DFT results

compound & symmetry & system & experimental value & functional & result \\
\hline
manganese cobalt fluoride MnCoF$_{4}$ & Cmmm & uniaxially strained by +0.8% along [100] & - & DFT (PBEsol) & cell parameter a 6.760 Å; length of lattice vector b 6.710 Å; cell length c 3.198 Å; volumetric mass density 4.347 g/cm^3; average nearest-neighbor distance 2.033 Å; distance from fluorine to the closest atom in its first coordination shell 2.009 Å \\
InGaO3 & I4/mcm & at 9 GPa & - & DFT (PBE) & cell parameter a 5.388 Å; cell length c 7.358 Å; volumetric mass density 7.230 g/cm^3; average nearest-neighbor distance 1.986 Å \\
Tb2CoGe2 & C2/m & - & a = 10.528, b = 4.206, c = 10.189 Å (polycrystal, X-ray powder diffraction, on the paper's own axes) & DFT (PBE) & cell parameter a 10.52 Å; length of lattice vector b 4.201 Å; cell length c 10.25 Å; β (conventional cell) 117.6 ° \\
cadmium lead selenide CdPbSe$_{2}$ & P4mm & - & - & r²SCAN+rVV10 & cell parameter a 5.268 Å; cell length c 3.985 Å; volumetric mass density 7.172 g/cm^3; average nearest-neighbor distance 2.768 Å; distance from selenium to the closest atom in its first coordination shell 2.679 Å; longest Se bond length in the first coordination shell 2.679 Å \\
intermetallic LiMg$_{2}$Ag & Fm$\bar{3}$m & uniaxially strained by -0.75% along [111] & - & r2SCAN meta-GGA & cell parameter a 6.612 Å; volumetric mass density 3.755 g/cm^3; average nearest-neighbor distance 2.847 Å; distance from magnesium to the closest atom in its first coordination shell 2.847 Å; longest Mg bond length in the first coordination shell 2.869 Å; average transverse strain 0.095 % \\
tin iron niobium oxide Sn$_{2}$FeNbO$_{6}$ & Pmm2 & uniaxially strained by -0.8% along [010] & - & rev-vdW-DF2 & cell parameter a 3.833 Å; length of lattice vector b 7.734 Å; cell length c 4.648 Å; volumetric mass density 5.811 g/cm^3; average nearest-neighbor distance 1.963 Å; distance from tin to the closest atom in its first coordination shell 2.208 Å \\
intermetallic HfZrWMo$_{3}$ & R3m & ε$_{biax}$ = -3% in the (0001) plane & - & DFT (PBEsol) & cell parameter a 5.148 Å; cell length c 13.49 Å; volumetric mass density 11.92 g/cm^3; average nearest-neighbor distance 2.745 Å; distance from hafnium to the closest atom in its first coordination shell 3.026 Å; longest Hf bond length in the first coordination shell 3.365 Å \\
Fe9PtPd2 & P4/mmm & +0.5% biaxial strain in the (001) plane & - & DFT (PBEsol) & cell parameter a 3.703 Å; cell length c 10.96 Å; volumetric mass density 10.07 g/cm^3; average nearest-neighbor distance 2.596 Å; distance from iron to the closest atom in its first coordination shell 2.593 Å; longest Fe bond length in the first coordination shell 2.618 Å \\
InGaPSb & Pmm2 & - & - & DFT (PBE) & cell parameter a 4.253 Å; length of lattice vector b 4.316 Å; cell length c 6.124 Å; volumetric mass density 4.982 g/cm^3; average nearest-neighbor distance 2.559 Å; distance from indium to the closest atom in its first coordination shell 2.608 Å \\
RbMoRuAs2 & I-4m2 & +0.8% uniaxial strain along [110] & - & DFT (PBE) & cell parameter a 3.899 Å; cell length c 15.47 Å; volumetric mass density 6.106 g/cm^3; average nearest-neighbor distance 2.741 Å; distance from rubidium to the closest atom in its first coordination shell 3.537 Å; longest Rb bond length in the first coordination shell 4.331 Å \\
monoclinic titanium monoxide & - & - & a = 9.34 Å (diffraction, on the paper's own axes), density = 4.93 g/cm³ (α, monoclinic, theoretical density) & DFT (PBEsol) & cell parameter a 9.206 Å; length of lattice vector b 4.123 Å; cell length c 5.761 Å; volumetric mass density 5.082 g/cm^3; average nearest-neighbor distance 2.019 Å; β (conventional cell) 107.4 ° \\
Mg3Ti2O7 & Cmc21 & +2.4% biaxial strain in the (001) plane & - & DFT (PBEsol) & cell parameter a 18.15 Å; length of lattice vector b 5.247 Å; cell length c 5.220 Å; volumetric mass density 3.750 g/cm^3; average nearest-neighbor distance 1.949 Å; distance from titanium to the closest atom in its first coordination shell 1.893 Å \\